[rev-vdW-DF2] TaMo3S8 (space group Imm2), +4.5% biaxial strain in the (010) plane, other dimensions held: density of states N(E) averaged over approximately E_F ± 0.4 eV = 0.277 states/eV per atom, strain-induced change in total energy = 54.85 meV per atom, mean in-plane stress σ_∥ (positive = tensile) = 10.15 GPa
[r2SCAN meta-GGA] Ba2BiTaO6 (space group R-3), +0.8% (0001) biaxial strain: volume per atom = 15.9 Å^3/atom
[PBE+U] Ba6ZnV2O12 (space group C2/m): net spin moment = 0.00 μ_B/atom
[SevenNet-0 (machine-learned potential)] Co3Pt2Ni3 (space group Pm): formation energy from the elements = 0.05 eV per atom
[GGA-PBE] Al2Ga2P3As (space group Pm), -0.8% uniaxial strain along [100]: orientationally averaged effective hole mass (harmonic average) = 0.293 m₀, strain-induced change in total energy = 0.664 meV per atom, σ (uniaxial, tension positive) = -1.217 GPa
[GGA-PBEsol] HgPbSTe (space group P4/mmm), at 1.5 GPa: density of states N(E) averaged over approximately E_F ± 0.2 eV = 0.341 states/eV per atom
[AM05] GaAl3S4 (space group I-42m): density of states N(E) averaged over approximately E_F ± 0.2 eV = 0.075 states/eV per atom
[GGA-PBEsol] HfMn2 (space group P63/mmc): density of states N(E) averaged over approximately E_F ± 0.4 eV = 1.300 states/eV per atom
[r2SCAN meta-GGA] RuV2WO10 (space group Pmn2_1), +2% (001) biaxial strain: longest Ru bond length in the first coordination shell = 1.838 Å, strain perpendicular to the (001) plane = -2.516 %
[GGA-PBEsol] ScInO3 (space group R32), +3% biaxial strain in the (0001) plane: cell parameter a = 5.558 Å, lattice parameter c = 14.00 Å, ρ_calc = 5.527 g/cm³, average nearest-neighbor distance = 2.123 Å, smallest first-neighbour distance of indium = 2.150 Å, longest In bond length in the first coordination shell = 2.287 Å
[GGA-PBEsol] TiSiO4 (space group C2), +3% uniaxial strain along [001]: strain-induced change in total energy = 3.121 meV per atom, σ (uniaxial, tension positive) = 2.322 GPa
[r2SCAN+D3(BJ)] InGaN2 (space group Cm), uniaxially strained by -3% along [001]: average electron effective mass = 0.10 m₀
[vdW-DF-C09] HfVS4 (space group P-6m2), ferromagnetic order: density of states N(E) averaged over approximately E_F ± 0.4 eV = 0.403 states/eV per atom, electron spin polarization in an energy window around E_F = -16.50 %, maximum local spin moment = 0.643 μ_B
[vdW-DF2] Cu2GaAlS4 (space group I-4), +0.75% (001) biaxial strain: volume per atom = 20.9 Å^3/atom
[r2SCAN meta-GGA] Zr2TaNbN4 (space group P-6m2), (11-20) plane strained biaxially by +1.5%, remaining dimensions unchanged: theoretical bandgap energy = 0.00 eV
[GGA-PBEsol] CsHgSb (space group P6_3/mmc): B_0 = 24 GPa
[WC] dimanganese phosphide (Mn2P) (space group P-62m), ferromagnetic order: net spin moment = 1.15 μ_B/atom
[RPBE] SrAl2SnO6 (space group R32): theoretical bandgap energy = 0.74 eV
[GGA-PBE] LaScY2O6 (space group P3m1): average electron effective mass = 1.44 m₀
[PET-OMat-S (machine-learned potential)] TiTaRuAl (space group Pmmm): softest optical mode frequency at q = 0 (negative if unstable) = 122.1 cm-1
[r2SCAN meta-GGA] Li2SrTa2Se7 (space group I4/mmm): density of states N(E) averaged over approximately E_F ± 0.4 eV = 0.187 states/eV per atom
[HSE06@PBE] Zn8S5Se3 (space group P3m1), +1% (0001) biaxial strain: theoretical minimum direct band gap = 2.501 eV
[GGA-PBEsol] Ba2AuSbS4 (space group Pmmm), under an applied pressure of 0.5 GPa (remark: doubtful): density of states N(E) averaged over approximately E_F ± 0.2 eV = 0.296 states/eV per atom
[GGA-PBEsol] zinc silicon nitride (ZnSiN2) (space group R3m): softest optical mode frequency at q = 0 (negative if unstable) = 165.2 cm-1
[GGA-PBEsol] β-mercuric sulfide: volume per atom = 25.3 Å^3/atom [lab value: volume 25.05 Å³/atom (diffraction)]
[GGA-PBEsol] Ce2CdHgO6 (space group R32), +3.6% biaxial strain in the (11-20) plane, other dimensions held (remark: doubtful): orientationally averaged effective hole mass (harmonic average) = 3.180 m₀
[GGA-PBEsol] Fe3Co2Pt (space group P-3m1): density of states N(E) averaged over approximately E_F ± 0.2 eV = 1.054 states/eV per atom, electron spin polarization in an energy window around E_F = -73.27 %, maximum local spin moment = 2.742 μ_B
[GGA-PBEsol] HfSi4C5 (space group I-4): formation energy from the elements = -0.14 eV per atom
[GGA-PBEsol] Pd3Ni4Ge4Si (space group I4mm), +1% (001) biaxial strain: density of states N(E) averaged over approximately E_F ± 0.4 eV = 0.423 states/eV per atom, strain-induced change in total energy = 1.865 meV per atom, mean in-plane stress σ_∥ (positive = tensile) = 2.271 GPa
[GGA-PBE] CdMn2ZnS4 (space group Pm) (remark: not the ground state): ρ_calc = 3.824 g/cm³, average nearest-neighbor distance = 2.412 Å, cell parameter a = 6.899 Å, unit-cell parameter b = 3.995 Å, lattice parameter c = 6.964 Å, ∠(a, c) of the conventional cell = 109.8 deg
[DFT-LDA] ScB5N6 (space group Amm2): average electron effective mass = 0.68 m₀
[DFT-LDA] HgCd4S3Se2 (space group R3m) (remark: doubtful: it includes the strain energy of another functional's geometry): formation energy from the elements = -0.52 eV per atom